{"formula": "half-Heusler BiPdEr", "xc": "PET-OMat-S (machine-learned potential)", "remark": "without LO-TO splitting", "highest optical phonon frequency at Γ [1/cm]": 135}
{"formula": "Al2STe2", "sg": "Imm2", "xc": "HSE06 hybrid DFT", "computed E_gap [eV]": 3.29}
{"formula": "Zn2CaP2", "sg": "P-3m1", "case": "+1.5% equibiaxial strain in (0001)", "xc": "DFT (PBEsol)", "remark": "doubtful", "c-axis component of the lattice thermal conductivity tensor at 300 K [W m-1 K-1]": 4.427, "lab value": "unstrained Zn2CaP2 (P-3m1): thermal conductivity = 3.3 W/(m K) (295 K, experimental lattice thermal conductivity)"}
{"formula": "Al5P4Sb", "sg": "I-4", "xc": "GFN1-xTB (tight binding)", "bulk modulus [GPa]": 68}
{"formula": "ordered Mg0.6Zn0.4O", "sg": "R-3m", "case": "-0.8% equibiaxial strain in (0001)", "xc": "r2SCAN meta-GGA", "total energy per atom referenced to zero strain [meV atom⁻¹]": 1.614, "mean biaxial stress (tension positive) [GPa]": -3.232}
{"formula": "Rb3BrI2", "sg": "P-3m1", "xc": "N12", "hole effective mass (harmonic mean over directions) [m0]": 1.531, "VRH shear modulus G [GPa]": 5.33, "E_Hill [GPa]": 13.52, "elastic modulus C11 [GPa]": 16.30, "elastic modulus C12 [GPa]": 5.40}
{"formula": "K3TaSe3S", "sg": "Cm", "xc": "PET-OMAD-S (machine-learned potential)", "bulk modulus [GPa]": 18}
{"formula": "Ni7Zn", "sg": "Fm-3m", "xc": "OFR2", "average volume per atom [Å³ per atom]": 10.6}
{"formula": "yttrium chromite (YCrO3)", "sg": "R-3c", "case": "lattice fixed to that of LaCrO3", "xc": "DFT (PBEsol)", "net magnetization [μB/atom]": 0.60}
{"formula": "Bi2Na2O2SSe", "sg": "P4mm", "case": "-1.5% uniaxial strain parallel to [001]", "xc": "r2SCAN meta-GGA", "avg. transverse strain εT [%]": 0.344}
{"formula": "NiPdF6", "sg": "R-3", "xc": "r2SCAN meta-GGA", "average volume per atom [Å³ per atom]": 11.6}
{"formula": "dititanium carbide (Ti2C)", "sg": "P-3m1", "xc": "DFT (PBEsol)", "electronic density of states near the Fermi level (within about 0.2 eV) [states/eV per atom]": 0.759, "Fermi velocity averaged over the Fermi surface [10⁵ m/s]": 2.461, "intraband plasma frequency ωp (isotropic average) [eV]": 3.369, "Drude plasma frequency for light polarized in the basal plane [eV]": 3.732, "Drude plasma energy ħω_p along the c axis [eV]": 2.489, "ρ × λ (directional average) [10⁻¹⁶ Ω m²]": 14.29}
{"formula": "2H-niobium disulfide", "sg": "P6_3/mmc", "case": "-2.4% equibiaxial strain in (0001)", "xc": "HSE06+D3(BJ)", "remark": "without LO-TO splitting", "highest optical phonon frequency at Γ [1/cm]": 467, "lab value": "unstrained NbS2 (3-layer polytype, R3m): highest zone-centre phonon = 450 cm⁻¹ (Raman spectroscopy)"}
{"formula": "YSc2AlN4", "sg": "R3m", "xc": "RS-DDH", "computed smallest direct gap [eV]": 2.245}
{"formula": "CoNi3Nb2", "sg": "R-3m", "xc": "HSE03", "remark": "without LO-TO splitting", "highest optical phonon frequency at Γ [1/cm]": 394}
{"formula": "Sn2Cu", "sg": "Fm-3m", "case": "lattice fixed to that of IrSn2", "xc": "mBEEF", "remark": "doubtful", "electronic density of states near the Fermi level (within about 0.2 eV) [states/eV per atom]": 0.454, "Fermi velocity averaged over the Fermi surface [10⁵ m/s]": 11.26}